DFT results

Crystal; Symmetry; Functional; Result; experimental value
barium indate (Ba2In2O5); Ima2; r²SCAN; theoretical band gap 1.40 eV; optical gap 2.94 eV (at an unstated temperature, by diffuse reflectance spectroscopy, on a polycrystal)
TaNiPt2; I4/mmm; r²SCAN; bulk modulus K 276 GPa; -
AgAsSe2; P-1; r2SCAN+rVV10; "Wulff-shape surface energy Σγ_hkl A_hkl/ΣA_hkl 0.30 J/m²; relative area of the most exposed facet family in the Wulff construction 27 %; flatness of the Wulff construction 1.36; elongation of the equilibrium morphology 1.26; ECS sphericity 0.86; energy of formation of a 5 nm nanocrystal -0.045 eV/atom"; -
Na26ScNb7O32; P1; r²SCAN; net magnetic moment μ 0.00 μB per atom; -
zinc-blende CdTe; F-43m; r2SCAN+rVV10; "density 5.75 g cm⁻³; E_coh 2.43 eV/atom"; density 5.86 g/cm³ (300 K), cohesive energy 96 kcal/mol, or 2.08 eV per atom (four-coordinate structure)
TiSn3Ge4O12; R-3; r²SCAN; "density 4.84 g cm⁻³; decomposition energy (negative if stable) 25 meV atom⁻¹; E_coh 5.06 eV/atom"; -
ringwoodite (magnesium orthosilicate); -; HSEsol; "theoretical minimum direct band gap 7.12 eV; density 3.63 g cm⁻³; decomposition energy (negative if stable) 51 meV atom⁻¹"; "density 3.562 g/cm³ (ringwoodite); Mg2SiO4 (forsterite, Pnma): band gap 8.8 eV"
Mo6Ni16As7; Fm-3m; r²SCAN; V/N 12.4 Å^3/atom; -